DFT results

Compound & Space group & System & Theory & Result & measured \\
\hline
monoclinic HfZr$_5$N$_5$ & C2/m & - & DFT-r2SCAN & V/N 13 Å3/atom & - \\
orthorhombic CuAsTe & Pnma & - & DFT-r2SCAN & total magnetic moment per atom 0.0 Bohr magnetons per atom & - \\
tetragonal In$_2$S$_3$ & I4$_1$/amd & - & DFT-r2SCAN & theoretical band gap 1.4 eV & band gap 2.0 eV (β, direct) \\
tetragonal Cd$_2$SnSiAs$_4$ & I$\bar{4}$ & - & r2SCAN+rVV10 & shear modulus μ 29 GPa; E 76 GPa & - \\
tetragonal AlTiSbO$_6$ & P4$_2$nm & temperature: 300 & DFT-r2SCAN & κ$_L$ along the highest-κ direction at 300 K (r2SCAN, BTE) 15.84 W/mK; isotope-pure κ$_{ph}$ at T = 300 K, averaged over directions (BTE, r2SCAN) 15.44 W/mK; four-phonon (4ph) share of scattering among the phonons responsible for heat transport at 300 K from the Peierls–Boltzmann equation in r2SCAN 3.0 %; κ-weighted median phonon MFP (r2SCAN, BTE, 300 K) 63.6 nm; BTE-calculated LTC along the a axis at 300 K using r2SCAN 15.07 W/mK; κ$_L$ along b at 300 K (r2SCAN, phonon BTE) 15.07 W/mK & - \\
LuAuO2 & R-3m & temperature: 300, mass of: Au, mass: 63.5 & Boltzmann equation in r2SCAN, with Au's mass set to 63.5 & relative coherence contribution to the lattice thermal conductivity at 300 K (BTE, r2SCAN, one element's mass changed) 1.19 %; four-phonon scattering fraction for heat-carrying modes at 300 K from the Boltzmann transport equation with r2SCAN and an altered atomic mass for one element 24.5 %; mean free path Λ$_{50}$ at which the normalized cumulative κ$_{lat}$ reaches 0.5 (r²SCAN BTE, one element's mass modified, T = 300 K) 140.9 nm; BTE-calculated LTC along the a axis at 300 K using r2SCAN with one element assigned a different mass 10.43 W/mK; r2SCAN lattice thermal conductivity κ$_{lat}$ in the b direction at 300 K from the Boltzmann transport equation with one element's mass altered 10.43 W/mK; c-axis lattice thermal conductivity at 300 K from the Boltzmann transport equation in r2SCAN with the atomic mass of one element altered 10.94 W/mK & - \\
monoclinic (NOF$_2$)(BF$_4$) & C2 & - & r2SCAN+rVV10 & theoretical density 2.49 g/cc; energy above the convex hull of competing phases 52 meV/atom; cohesive energy 3.82 eV/atom & - \\
monazite-type YPO$_4$ & - & - & DFT-r2SCAN & theoretical minimum direct band gap 6.41 eV & YPO4 (I41/amd): optical gap 8.55 eV (powder, 7 K, exciton peak in VUV luminescence excitation spectrum) \\
Dy2Si2O7 & P-1 & (010) surface & DFT-r2SCAN & surface energy per unit area 1.3 J/m² & - \\
Pr2BC2 & I4/mmm & (101) surface & DFT-r2SCAN & work function Φ 2.3 eV & - \\
orthorhombic BiScTeO$_6$ & P2$_1$2$_1$2$_1$ & - & DFT-PBEsol & shear modulus μ 47 GPa; E 125 GPa & - \\
OsPtAl2 & P4/mmm & (111) surface & DFT-r2SCAN & surface energy per unit area 2.0 J/m² & - \\
orthorhombic ZnGa$_2$GeN$_4$ & Pmn2$_1$ & temperature: 300 & DFT-HSE06 & lattice part of the thermal conductivity parallel to c at 300 K (Boltzmann transport theory, HSE06 hybrid DFT) 96.50 W/mK & - \\
orthorhombic RbKMgCl$_4$ & Pnma & - & DFT-r2SCAN & compression modulus 12 GPa & - \\
rhombohedral TiVO$_3$ & R$\bar{3}$ & - & r2SCAN+U & compression modulus 190 GPa & - \\
orthorhombic KAlSb$_4$ & Pnma & temperature: 300 & r2SCAN+rVV10 & κ$_L$ along the highest-κ direction at 300 K (r2SCAN, BTE) 3.17 W/mK; isotope-pure κ$_{ph}$ at T = 300 K, averaged over directions (BTE, r2SCAN) 1.61 W/mK; four-phonon (4ph) share of scattering among the phonons responsible for heat transport at 300 K from the Peierls–Boltzmann equation in r2SCAN 12.5 %; κ-weighted median phonon MFP (r2SCAN, BTE, 300 K) 16.2 nm; BTE-calculated LTC along the a axis at 300 K using r2SCAN 0.82 W/mK; κ$_L$ along b at 300 K (r2SCAN, phonon BTE) 3.17 W/mK & - \\
monoclinic BaSrB$_{12}$O$_8$N$_8$ & C2 & temperature: 300 & Boltzmann equation in r2SCAN & mean relative phonon linewidth at 300 K (r2SCAN) 2.1 %; off-diagonal share of the lattice thermal conductivity at 300 K from r2SCAN Boltzmann transport 8.15 % & - \\
double half-Heusler Ti$_2$Ni$_2$InSb & - & - & r2SCAN+rVV10 & theoretical density 7.33 g/cc; energy above the convex hull of competing phases -48 meV/atom; cohesive energy 4.71 eV/atom & - \\
trigonal GaAlN$_2$ & P3m1 & - & evGW0 & theoretical band gap 4.9 eV & - \\
Ba11InSb2As7 & Iba2 & - & r2SCAN+rVV10 & E$_f$ -1.3 eV/atom & - \\
rhombohedral Mg$_2$Re$_2$Te$_5$ & R$\bar{3}$ & - & DFT-r2SCAN & E$_f$ -0.4 eV/atom & - \\
trigonal LiCr(TeO$_3$)$_2$ & P3 & - & r2SCAN+U & maximum longitudinal piezoelectric stress coefficient 1.32 C/m²; d$_{33}$,max 46.4 pC/N; maximum shear-mode piezoelectric charge coefficient 102.8 pC/N; hydrostatic charge constant (d$_h$) 20.0 pC/N; minimum principal strain per unit electric field along the polar axis 4.2 pC/N; max. clamped-film piezoelectric constant e31,f 1.31 C/m² & - \\
SrCo2(AsO4)2 & P-1 & - & PBEsol+DMFT at 600 K with no U on the anions & photon energy at which an insulator's DMFT absorption coefficient reaches 5 μm⁻¹ 4.0 eV; DMFT absorption coefficient at 633 nm 0.0 per μm; R(633 nm) from DMFT 10 %; paramagnetic-phase gap from DMFT optics 2.2 eV; α$_{sol}$ (200 nm film, DMFT) 2 % & - \\
tetragonal MnCo$_4$ & I4/mmm & - & DFT-r2SCAN & largest local moment 3.40 μB; magnetization 2.24 T; magnitude of the spin polarisation P at the Fermi energy 64 %; energy advantage of parallel spin alignment over the best alternative arrangement 123 meV per magnetic atom & - \\
orthorhombic SrGe$_2$O$_5$ & Pnma & - & DFT-r2SCAN & shear modulus μ 25 GPa; E 63 GPa & - \\
hexagonal CdO & P6$_3$/mmc & temperature: 300 & Boltzmann equation in PET-MAD, on a structure that the potential relaxed and DFT didn't & mean lattice thermal conductivity κ$_L$ at 300 K (BTE, machine learning potential) 17.36 W/mK; κ$_L$ along the highest-κ$_L$ direction (BTE, MLIP, 300 K) 24.80 W/mK; lattice thermal conductivity along the least conductive direction at 300 K (BTE, machine-learned potential) 13.64 W/mK; highest-to-lowest directional ratio of lattice thermal conductivity κ$_l$ at 300 K obtained by solving the BTE with a machine learning potential (MLP) 1.82; isotropic average of κ$_l$ at 300 K in the absence of isotopic disorder (MLFF-based Boltzmann transport calculation) 17.81 W/mK; average phonon broadening relative to mode frequency at 300 K from the BTE with a machine-learning force field 2.90 % & - \\
trigonal Li$_2$Zr$_4$N$_5$ & P$\bar{3}$m1 & - & DFT-r2SCAN & resistivity ρ at 300 K 54 uOhm cm & - \\
tetragonal PON & P4$_1$ & - & DFT-r2SCAN & BTE-calculated LTC along the a axis at 300 K using r2SCAN 11.67 W/mK; κ$_L$ along b at 300 K (r2SCAN, phonon BTE) 11.67 W/mK; c-axis lattice thermal conductivity at 300 K from the Boltzmann transport equation with r2SCAN 16.36 W/mK; κ-weighted median phonon MFP (r2SCAN, BTE, 300 K) 15.7 nm; isotope-pure κ$_{ph}$ at T = 300 K, averaged over directions (BTE, r2SCAN) 13.27 W/mK; four-phonon (4ph) share of scattering among the phonons responsible for heat transport at 300 K from the Peierls–Boltzmann equation in r2SCAN 22.0 % & - \\
trigonal CaFe$_2$As$_2$ & P$\bar{3}$m1 & double counting: fixed, bands: r2scan, kelvin: 600 & r2SCAN+DMFT at 600 K with a fixed double counting & relative change in resistivity for a tenfold reduction in the assumed scattering rate 2 %; paramagnetic-state power factor at 600 K from dynamical mean-field theory 0.7 μW/(cm K²); electronic contribution to the thermal conductivity of the paramagnetic phase at 600 K (DMFT) 3.9 W/mK & - \\
rhombohedral Au$_3$TiTa$_3$O$_{11}$ & R$\bar{3}$c & (01$\bar{1}$2)-oriented surface & DFT-r2SCAN & surface energy per unit area 1.0 J/m² & - \\
tetragonal MgRu$_2$Ir$_3$ & P4/mmm & - & HSE06, intrinsic part, bands filled at 300 K & HSE06 SHC 847 ħ/e S/cm; unconventional spin Hall conductivity (HSE06, spin polarisation along the spin flow) 133 ħ/e S/cm & - \\
orthorhombic TlCo$_2$Te$_2$ & Cmmm & - & DFT-r2SCAN & E$_f$ -0.1 eV/atom & - \\